Calculated properties

PBE gives CaCuOS (Cmcm, No. 63) a formation energy of -1.4 eV/atom.
MACE-MPA-0 (machine-learned potential) gives MgPb$_4$SSe$_4$ (I4mm, No. 107) (+1.6% biaxial strain in the (110) plane) an energy relative to the unstrained cell of 3.931 meV/atom and a mean in-plane stress, positive in tension of 1.293 GPa.
PBE0@PBE predicts that Al$_4$P$_2$AsSb (Pmm2, No. 25) (+1% uniaxial strain along [100]) has a calculated smallest direct gap of 2.061 eV.
PET-MAD-S 1.6 (machine-learned potential) gives LiNiO6Cl (P312) (+2% biaxial strain in the (11-20) plane) a volume of 10 Å³/atom.
PW91 predicts that CuPdNiIn (F$\bar{4}$3m, No. 216) has a density of states within about 0.2 eV of the Fermi level of 0.536 states/eV per atom and a mean Fermi velocity of 6.022 10⁵ m/s.
PBEsol gives HfZrSn$_2$Se$_8$ (C2, No. 5) (-1% biaxial strain in the (010) plane) a longest distance from Sn to its first shell of neighbours of 2.555 Å and a strain normal to the (010) plane of 1.048 %.
revTPSS gives Ti$_2$NbN$_3$ (P$\bar{3}$m1, No. 164) (-1% biaxial strain in the (0001) plane) a calculated band gap of 0.0 eV.
r2SCAN predicts that HfVN$_2$ (P4/mmm, No. 123) (-3.6% uniaxial strain along [100]) (remark: not the ground state) has a magnetic moment of 0.5 μB/atom.
vdW-DF-cx predicts that Zr3NbC4 (R-3m) has a density of states within about 0.2 eV of the Fermi level of 0.273 states/eV per atom.
PBE+U predicts that Sr2CuSbO6 (Fm-3m) (+2% uniaxial strain along [001]) has a magnetic moment of 0.0 μB/atom.
LDA gives Sn$_2$C$_3$ (R3m, No. 160) a density of states within about 0.2 eV of the Fermi level of 0.161 states/eV per atom.
PET-MAD-S 1.6 (machine-learned potential) predicts that ordered InP$_{0.625}$Sb$_{0.375}$ (Pm, No. 6) has an elastic Debye temperature of 240.0 K.
RPBE gives monoclinic barium bismuthate (C2/m, No. 12) (remark: doubtful) a density of states within about 0.2 eV of the Fermi level of 0.089 states/eV per atom.
PBEsol predicts that KScTi2O6 (I-42m) (at 6 GPa) has a hole mass (harmonic mean over directions) of 1.027 m_e.
PET-OMat-S (machine-learned potential) predicts that SbAlPAs (R3m, No. 160) has a formation energy of -0.1 eV/atom.
PBE gives Mn2 O4 Y1 (C2/c) (+2% biaxial strain in the (001) plane) (remark: not the ground state) an electron effective mass of 1.08 m_e.
PBE gives SnBi$_2$Te$_4$ (I$\bar{4}$m2, No. 119) (at 3 GPa) a volume of 33 Å³/atom.
revTPSS predicts that CaFeOS (Cmc2$_1$, No. 36) (at 4 GPa) has a calculated band gap of 0.2 eV. When CaFeOS (polar hexagonal layered, CaZnOS type, P63mc) at ambient pressure is measured, the band gap is 1.43 eV (powder, diffuse reflectance UV-visible spectroscopy).
PBEsol predicts that RuCoSi2 (P21) (-1% biaxial strain in the (001) plane) has a magnetic moment of 0.1 μB/atom.
PBEsol+D3(BJ) predicts that CaZn$_2$P$_2$ (P$\bar{3}$m1, No. 164) (+2% biaxial strain in the (0001) plane) has an electron effective mass of 0.32 m_e.
revTPSS gives TiSi (Cmcm) a density of states within about 0.4 eV of the Fermi level of 0.571 states/eV per atom.
PET-OMat-S (machine-learned potential) predicts that CdSnNSb (P3m1, No. 156) has a bulk modulus of 47 GPa.
optB88-vdW predicts that FeC$_2$N$_2$S$_2$ (P$\bar{1}$, No. 2) has a magnetic moment of 0.0 μB/atom.
PBE0@PBE predicts that potassium hexafluorobromate (R$\bar{3}$, No. 148) has a calculated smallest direct gap of 5.989 eV.
PBEsol predicts that In$_2$Ga$_2$AlAs$_5$ (Imm2, No. 44) (+3.6% biaxial strain in the (001) plane) has a lattice constant a of 4.271 Å, a lattice constant b of 4.275 Å, a lattice constant c of 28.11 Å, a density of 4.987 g/cm³, a mean distance to the nearest neighbour of 2.532 Å and a shortest distance from As to its first shell of neighbours of 2.500 Å.
PBE predicts that a 2D sheet of gallium triiodide (on the lattice of InI3) has a lowest optical phonon at the zone centre (negative if imaginary) of 31.47 cm⁻¹.
r2SCAN predicts that MgZrS$_3$ (P1, No. 1) has a density of 3.204 g/cm³, a mean distance to the nearest neighbour of 2.481 Å, a lattice constant a of 3.690 Å, a lattice constant b of 6.312 Å, a lattice constant c of 9.603 Å and a mean distance from the Zr site to its 6 nearest neighbours of 2.586 Å.
PBEsol predicts that BAlP$_2$ (P$\bar{4}$m2, No. 115) (+3% shear strain between [110] and [001]) has a mean distance to the nearest neighbour of 2.101 Å, a shortest distance from Al to its first shell of neighbours of 2.306 Å and a longest distance from Al to its first shell of neighbours of 2.326 Å.
PBE predicts that V2B3 (Cmcm) has a volume of 8 Å³/atom. In the lab, it shows a volume of 8.41 Å³/atom (diffraction).
SevenNet-l3i5+D3(BJ) (machine-learned potential) predicts that Ta$_2$S$_5$ (Pbam, No. 55) has a formation energy of -0.7 eV/atom.
PBEsol predicts that ordered Sc$_{0.5}$In$_{0.5}$N (R$\bar{3}$m, No. 166) has an electron effective mass of 0.41 m_e.
PBEsol gives CaMnBiBr (Pmm2, No. 25) (remark: not the ground state) a formation energy of -0.5 eV/atom.